Simulation summary

Crystal; Space group; Case; Functional; Remark; Result; measured
cubic potassium mercury chloride (KHgCl3); Pm-3m; -; HSE12s; -; lowest zone-center optical phonon frequency (negative if imaginary) -45.37 cm^-1; -
Zr4AlSiC2; P-6m2; -; SevenNet-l3i5 (machine-learned potential); -; lowest zone-center optical phonon frequency (negative if imaginary) 70.70 cm^-1; -
tetragonal barium vanadium oxide (Ba2V2O5); P4/mmm; -; PBEsol+DMFT; -; computed E_gap 0.00 eV; -
tetragonal Pb3SnSe2Te2; P4/mmm; -0.75% uniaxial strain along [110]; DFT-PBEsol; -; "strain energy 0.759 meV per atom; σ (uniaxial, tension positive) -1.057 GPa"; -
γ-MgH2; -; -; DD-r²SCANH; -; computed E_gap 5.75 eV; -
β-brass (CuZn); Pm-3m; +1.5% biaxial strain in the (111) plane; DFT (LDA); -; lowest zone-center optical phonon frequency (negative if imaginary) 215.8 cm^-1; -
rhombohedral MoSbF6; R-3; -; r²SCAN50; -; "maximum local spin moment 2.667 μB; median energy of optical transitions 14.35 eV"; -
MnIr2Ga; Fm-3m; -; DFT-PBEsol; -; "cell parameter a 6.011 Å; density 15.57 g/cm^3; avg. NN distance rNN 2.603 Å"; a = 6.05 Å (L21, 298 K)
MgZrCoIn; F-43m; -; DFT (LDA); -; cell volume per atom 16.1 Å3/atom; -
MgNb2Pt9; P4/mmm; -; DFT-PBEsol; -; density of states N(E) averaged over approximately EF ± 0.4 eV 0.539 states/eV per atom; -
SiSn; F-43m; +0.75% biaxial strain in the (111) plane; PET-OMat-S (machine-learned potential); -; cell volume per atom 28.3 Å3/atom; -
tetragonal mercury zinc telluride (Hg2ZnTe3); I4/mmm; -; OFR2; -; computed E_gap 0.00 eV; -
rhombohedral MgHg4S2Se3; R3m; -0.75% biaxial strain in the (0001) plane; DFT (r2SCAN); -; cell volume per atom 27.3 Å3/atom; -
tetragonal iron indium sulfide (FeIn2S4); I-4; -1.5% biaxial strain in the (110) plane, other dimensions held; hybrid DFT (HSE06); -; computed E_gap 2.56 eV; unstrained FeIn2S4 (alloy, Fd-3m): band gap 1.46 eV (20 K, optical transmission)
tetragonal YNbO4; I41/a; -; PET-MAD-S 1.6 (machine-learned potential); -; cell volume per atom 12.4 Å3/atom; YNbO4 (C2/c): volume 12.36 Å³/atom (diffraction)
monoclinic La6BiSbO6; Cm; -; DFT-PBEsol; -; directional harmonic mean hole mass ⟨1/mh*⟩⁻¹ 0.303 m0; -
triclinic Pt2S2SeTe; P1; P1 order with 58% unlike pairs; r²SCAN+rVV10; doubtful: it includes the strain energy of another functional's geometry; energy relative to the Cm ordering with 46% unlike pairs -11.56 meV per atom; -
trigonal palladium ruthenium fluoride (PdRuF6); P312; -; DFT (r2SCAN); -; heat of formation -1.76 eV per atom; -
Ti2Se3; R-3m; +2% uniaxial strain along [11-20], other dimensions held; r²SCAN+rVV10; -; "avg. NN distance rNN 2.559 Å; min. Ti–1NN distance 2.550 Å; largest Ti–ligand distance in the first coordination shell 2.614 Å"; -
orthorhombic Ag3PS4; Pmn21; -; PBEsol+D3; -; average electron effective mass 0.23 m0; -
CuPt-ordered GaP0.5As0.5; R3m; at 2 GPa; DFT-PBEsol; -; computed Eg^dir 1.098 eV; GaP0.5As0.5 (alloy, F-43m): smallest direct gap 2.04 eV (polycrystal, 1e+17 carriers per cm³, 300 K, electroreflectance)
trigonal titanium tin platinum selenide (TiSnPtSe6); P312; at 4 GPa; r²SCAN+rVV10; -; cell volume per atom 21.9 Å3/atom; -
monoclinic Ta-Nb-W-Mo compound Ta2NbW2Mo4; C2/m; -; PET-OMAD-S (machine-learned potential); -; bulk modulus B 237 GPa; -
TaCo2; Fd-3m; at 6 GPa; EAM (force field); -; cell volume per atom 12.6 Å3/atom; TaCo2 (Fd-3m) at ambient pressure: volume 12.59 Å³/atom (diffraction)